## MgP2TiS6 (space group C2, no. 5), free-standing 2D crystal, 1 layer
PBE+rVV10L results
remark: not the ground state; doubtful
work function φ: 4.37 eV

## Fe3Sn (space group P63/mmc, no. 194)
GGA-PBEsol results
net spin moment: 1.64 Bohr magnetons per atom
observed: net moment 1.7 μB/atom (at 2 K, by SQUID magnetometry, on a single crystal)

## Ti3Nb2CN4 (space group Cm, no. 8), Va_N× (site 3 of 4), 30-atom cell, from the pure elements
GGA-PBEsol results
E_f: 2.51 eV

## ordered Al0.5Ga0.5BNAs (space group Pmm2, no. 25)
HSE results
remark: doubtful: it includes the strain energy of another functional's geometry
energy relative to the composition-weighted average of AlBNAs and GaBNAs in their P-6m2 forms: -1.223 meV per atom

## Y3ScCu4 (space group Im-3m, no. 229)
GGA-PBE results
electronic DOS in a window of about ±0.4 eV centered on the Fermi energy: 0.762 states/eV per atom
Voigt–Reuss–Hill shear modulus: 34.70 GPa
Hill Young's modulus E_H: 89.95 GPa
ω_max(Γ) of the simulation cell: 168.1 cm⁻¹
energy relative to the composition-weighted average of YCu and ScCu in their Pm-3m forms: 21.09 meV per atom

## 4H-ZnS(10-10) surface, 10.0 Å film
GGA-PBE results
average nearest-neighbor distance: 2.282 Å
geometric slab thickness excluding atomic radii: 9.338 Å
shortest interatomic distance d_min: 2.189 Å

## CsRbPdBr5Cl (space group Imm2, no. 44)
HSE results
calculated VBM–CBM gap: 1.45 eV

## HfZrC2 (space group R-3m), neutral Hf vacancy, under +1% of biaxial strain in the (0001) plane ({111} on the underlying cubic axes), 32-atom cell
GGA-PBE results
electronic DOS in a window of about ±0.4 eV centered on the Fermi energy: 0.300 states/eV per atom

## MnFe2Co2Ni7 (space group P2/m, no. 10)
GGA-PBEsol results
electronic DOS in a window of about ±0.4 eV centered on the Fermi energy: 0.947 states/eV per atom
degree of spin polarisation around E_F: -17.80 %
max. atomic spin moment m_s: 2.841 μB
energy relative to the composition-weighted average of Mn3Co2Ni7 and Fe3Co2Ni7 in their P2/m forms: 1.518 meV per atom

## alpha-PbO2-type SnO2(001) surface (space group Pbcn, no. 60), 5.3 Å film
GGA-PBE results
CBM depth below vacuum: 6.52 eV
observed: SnO2 (P42/mnm): electron affinity 4.8 eV

## HfNi2Si2 (space group I4/mmm, no. 139)
GGA-PBEsol results
unit-cell parameter a: 3.711 Å
cell parameter along the c axis: 9.604 Å
volumetric mass density: 8.840 g/cm3
average nearest-neighbor distance: 2.365 Å
shortest interatomic distance d_min: 2.240 Å

## C15 HfFe2, Fe_Hf×, 24-atom cell, Hf-rich
GGA-PBE results
E_f: 1.74 eV

## rocksalt CdO
DFT-LDA results
electronic DOS in a window of about ±0.2 eV centered on the Fermi energy: 0.041 states/eV per atom

## PdAuSn2(11-20) surface (space group P-3m1, no. 164), 4.2 Å film
GGA-PBE results
average nearest-neighbor distance: 2.720 Å
geometric slab thickness excluding atomic radii: 2.939 Å
shortest interatomic distance d_min: 2.693 Å

## RuCoNi (space group P3m1), Au substituting for Ru, 25% Au
GGA-PBEsol results
electronic DOS in a window of about ±0.4 eV centered on the Fermi energy: 1.404 states/eV per atom
degree of spin polarisation around E_F: -34.12 %
total spin magnetic moment of the cell: 9.886 μB
max. atomic spin moment m_s: 1.751 μB

## NbWSi4 (space group C2/m, no. 12), under -3% of biaxial strain in the (001) plane ({101} on the underlying tetragonal axes)
GGA-PBE results
electronic DOS in a window of about ±0.4 eV centered on the Fermi energy: 0.253 states/eV per atom

## W2Ge3 (space group I4/mmm, no. 139), Va_W×, 25-atom cell, Ge-rich
GGA-PBEsol results
E_f: 1.36 eV

## antifluorite Mg2Si(111) surface, 18.3 Å film
GGA-PBEsol results
surface formation energy: 0.67 J/m²

## cubic K2SiF6(110) surface (space group Fm-3m, no. 225), 8.6 Å film
PET-OMAD-S (machine-learned potential) results
surface formation energy: 0.17 J/m²

## Sn2GeC3Si4 (space group Cm, no. 8)
r²SCAN results
avg. distance from Ge to its 4 NNs: 2.189 Å
avg. distance from C to its 4 NNs: 2.054 Å

## CaHfNP (space group R3m, no. 160)
DFT-LDA results
electronic DOS in a window of about ±0.2 eV centered on the Fermi energy: 0.165 states/eV per atom
avg. Fermi velocity v_F: 5.804 10⁵ m/s

## In2Te5 (space group I4/m, no. 87)
GGA-PBEsol results
CBM effective mass: 0.30 m0

## Zr2CN (space group Pmmm, no. 47), under +3% of biaxial strain in the (100) plane ({110} on the underlying cubic axes)
r2SCAN+SOC results
electronic DOS in a window of about ±0.4 eV centered on the Fermi energy: 0.242 states/eV per atom

## Zn3P2 (space group Ia-3, no. 206), S_P (site 1 of 2), 1 in 16
GGA-PBEsol results
energy of substitution: -0.32 eV

## monoclinic Ga2S3(010) surface, 13.1 Å film
HSE06@PBE results
CBM depth below vacuum: 4.13 eV

## MoWTe2Se2 (space group P3m1), As substituting for Se (next to 3 W), 25% As
optB88-vdW results
calculated ε(lowest unoccupied) − ε(highest occupied): 0.000 eV

## orthorhombic Cu2GeSe3
SevenNet-l3i5 (machine-learned potential) results
average volume per atom: 22.3 A^3/atom
observed: Cu2GeSe3 (Cc): volume 21.48 Å³/atom (293 K, diffraction)

## TiHfCN (space group R-3m, no. 166)
MACE-MPA-0 (machine-learned potential) results
lowest zone-center optical phonon frequency (negative if imaginary): 90.42 cm⁻¹

## ordered Hf0.75Ti0.25S0.25Se1.75 (space group Cm, no. 8), free-standing 2D crystal, 2 layers
PBE+D3(BJ) results
CBM depth below vacuum: 5.23 eV

## ordered CuGa0.5Al0.5O2 (space group Pnnm, no. 58)
SevenNet-0 (machine-learned potential) results
lowest zone-center optical phonon frequency (negative if imaginary): 51.85 cm⁻¹

## C2Si3 (space group Cm, no. 8)
GGA-PBEsol results
ΔH_f: 0.46 eV/atom

## ZrAsBr (space group P3m1, no. 156)
PW91 results
CBM effective mass: 0.82 m0